NbSbO₄ (space group Pna2₁)
functional: PBE0
high-frequency relative permittivity: 5.03

BaGd₂ZnO₅ (space group Pnma)
functional: RPBE
high-frequency relative permittivity: 4.75

scheelite-type CaWO₄, at the r2SCAN+D4 geometry
functional: r²SCAN
high-frequency relative permittivity: 3.60
observed: electronic permittivity 3.75 (scheelite, along c)

3C-SiC (space group F-43m)
functional: r2SCAN0
high-frequency relative permittivity: 6.06
observed: electronic permittivity 6.52 (3C)

TlCl (space group Pm3̄m), at the r2SCAN+D4 geometry
functional: r²SCAN
high-frequency relative permittivity: 4.97
observed: electronic permittivity 5.1 (CsCl type, infrared reflectivity oscillator fit)

Ba₃MgNb₂O₉ (space group P3̄m1), at the r2SCAN+D4 geometry
functional: r²SCAN
high-frequency relative permittivity: 4.49

monoclinic Ga₂O₃
functional: revPBE+D3
high-frequency relative permittivity: 4.15
observed: electronic permittivity 3.7 (square of refractive index)

Ag₆Mo₁₀O₃₃ (space group P1̄)
functional: r²SCAN
high-frequency relative permittivity: 5.00

BiSbTeSe₂ (space group R3m), geometry: r2SCAN-rVV10
functional: r2SCAN+rVV10 with independent particles and HSE06's gap
high-frequency relative permittivity: 22.2
observed: BiSbTeSe2 (alloy, R-3m): electronic permittivity 35 (in the basal plane, infrared reflectance and interference fringes)

B2 CsCl
functional: r2SCANh
high-frequency relative permittivity: 2.67
observed: electronic permittivity 2.63 (290 K)

Ba3Sr2Ti5O15 (space group C2/m)
functional: RPBE
high-frequency relative permittivity: 6.56

eskolaite (Cr₂O₃), at the r2SCAN+D4 geometry
functional: HSE06
remark: on the structure from r²SCAN+D4
high-frequency relative permittivity: 5.27
observed: electronic permittivity 6.5 (from n squared)